Formula; Symmetry; System; Functional; Remark; Result; expt.
cubic CdSe; F-43m, No. 216; uniaxial strain ε = +1% along [110]; GW (G0W0 from PBEsol); -; computed electronic band gap 1.27 eV; unstrained CdSe (zincblende, F-43m): band gap = 1.7 eV (300 K)
Heusler LiAg2Sn; -; -; PBE; -; "average DOS within approximately ±0.2 eV of the Fermi level 0.240 states/eV per atom; mean Fermi speed 11.60 10⁵ m/s"; -
Sr3ZrTi2O9; P4/mmm; -1% biaxial strain in the (110) plane; PBEsol; doubtful; hole effective mass (harmonic mean over directions) 1.245 m0; -
Mo2SSe2Te; P3m1, No. 156; (0001) in-plane biaxial strain of -1.5%; PBE+D3(BJ); -; computed electronic band gap 0.40 eV; -
PbCdS2; P4/mmm, No. 123; -; PBE; -; bulk modulus 58 GPa; -
PtZrTiS6; -; sheet, +3% biaxial strain in its plane; GFN1-xTB (tight binding); -; computed minimum direct band gap 0.738 eV; -
Hf2GeSiO8; C2, No. 5; -; PBE; -; lowest optical-branch frequency at the BZ center (negative for an imaginary mode) -64.46 cm-1; -
MoSSe; P63mc, No. 186; uniaxial strain ε = -0.8% along [1-100]; GFN1-xTB (tight binding); doubtful: it relaxed to a cell whose proportions differ from the given one's by over 8%; lowest optical-branch frequency at the BZ center (negative for an imaginary mode) 17.57 cm-1; -
HfNbTi2O8; Pmmm, No. 47; (100) in-plane biaxial strain of +2%; PBE; -; "unit cell dimension a 3.034 Å; b-axis length 6.812 Å; c lattice constant 6.913 Å; volumetric mass density 5.755 g/cm^3; mean NN distance 2.027 Å; minimum first-shell distance around Hf 2.054 Å"; -
Sb2GeO5; Cmc21, No. 36; -; PBE; doubtful; electron band mass 1.14 m0; -
HfNbAlC; P-3m1, No. 164; uniaxial strain ε = +1.5% along [0001]; r²SCAN; -; volume 15.6 Å^3/atom; -
W4BTe; I-4m2, No. 119; -; PET-MAD-S 1.6 (machine-learned potential); without LO-TO splitting; highest-frequency Γ mode without LO–TO splitting 261 cm-1; -
Ruddlesden-Popper Sr2ZrO4; I4/mmm, No. 139; uniaxial strain ε = +1% along [110]; rigid-ion Morse (force field); -; volume 15.9 Å^3/atom; -
SnSb2Te4; -; nanosheet; LDA; -; lowest optical-branch frequency at the BZ center (negative for an imaginary mode) 34.18 cm-1; -
LiYMn3O8; P3m1, No. 156; -; PBE+U; -; maximum atom-resolved spin moment 3.130 μB; -
ScHO2; P63/mmc, No. 194; -; rev-vdW-DF2; -; volume 10.1 Å^3/atom; -
pyrite-type RuS2; Pa-3; at 6 GPa; PET-OMAD-S+D3(BJ) (machine-learned potential); -; lowest optical-branch frequency at the BZ center (negative for an imaginary mode) 185.2 cm-1; -
ZrSi5N8; I-4, No. 82; fixed GeSi5N8 cell; PBE; -; electron band mass 1.04 m0; -
ordered Ge0.625Si0.375; P3m1, No. 156; +1.5% biaxial strain parallel to (0001), zero out-of-plane strain; PBE; -; "ΔE vs. the undeformed cell 5.638 meV/atom; mean biaxial stress (tension positive) 2.600 GPa"; -
LiInS2; P3m1, No. 156; -; MACE-MPA-0 (machine-learned potential); -; "G_VRH 14.98 GPa; Young's modulus (Voigt–Reuss–Hill average) 39.23 GPa; c11 63.13 GPa; c12 33.83 GPa; c13 15.99 GPa; c33 55.14 GPa"; -
AuCuGa2O4; P-6m2, No. 187; -; PBEsol; doubtful: the gap is so narrow that the bands may be inverted; hole effective mass (harmonic mean over directions) 0.415 m0; -
CoMo3; Immm, No. 71; -; EAM (force field); not the ground state; volume 15.0 Å^3/atom; -
ordered Al0.75In0.25N; Pm-3m, No. 221; uniaxial [110] strain of -3%, laterally clamped; LDA; doubtful; hole effective mass (harmonic mean over directions) 0.405 m0; -
Li2MgNb2O7; I4/mmm, No. 139; -; PBE; -; "unit cell dimension a 3.928 Å; c lattice constant 18.29 Å; volumetric mass density 3.954 g/cm^3; mean NN distance 2.027 Å"; -
wurtzite GaN; P63mc; -1.5% biaxial strain in the (0001) plane; GFN1-xTB (tight binding); -; "ΔE vs. the undeformed cell 4.037 meV/atom; mean biaxial stress (tension positive) -3.374 GPa"; -
wurtzite BP; -; -; rev-vdW-DF2; -; "G_VRH 161.9 GPa; Young's modulus (Voigt–Reuss–Hill average) 365.1 GPa; energy relative to the P-6m2 phase -418.9 meV/atom; polycrystalline Poisson's ratio ν (Hill average) 0.128; Vickers hardness (empirical model) 24.44 GPa"; "BP (F-43m): shear modulus = 136 GPa, Young's modulus = 362 GPa (polycrystal, nanoindentation), Poisson's ratio = 0.19; BP (cubic, F-43m): Knoop hardness = 3200 kgf/mm² (298 K)"
Pt2Ni2GeSi3; Pm, No. 6; uniaxial strain ε = -0.75% along [100]; PET-OMat-S (machine-learned potential); -; "ΔE vs. the undeformed cell 0.299 meV/atom; uniaxial stress σ (positive in tension) -0.865 GPa"; -
HfGe2SiO8; P3, No. 143; (0001) in-plane biaxial strain of -1.2%; PBE; -; "ΔE vs. the undeformed cell 1.099 meV/atom; mean biaxial stress (tension positive) -0.506 GPa"; -
SnC; P63mc, No. 186; strained +3% in shear between [1-100] and [11-20]; PET-OMat-S (machine-learned potential); -; "ΔE vs. the undeformed cell 4.105 meV/atom; shear stress component 2.664 GPa"; -
PbC2SiO8; P3m1, No. 156; -; SevenNet-0 (machine-learned potential); -; lowest optical-branch frequency at the BZ center (negative for an imaginary mode) -752.4 cm-1; -
BaCaMg4P4; P2/m, No. 10; +3% biaxial strain parallel to (100), zero out-of-plane strain; PBE; -; computed minimum direct band gap 1.277 eV; -
SnO2; -; nanosheet; SCAN; -; E_form -1.63 eV/atom; -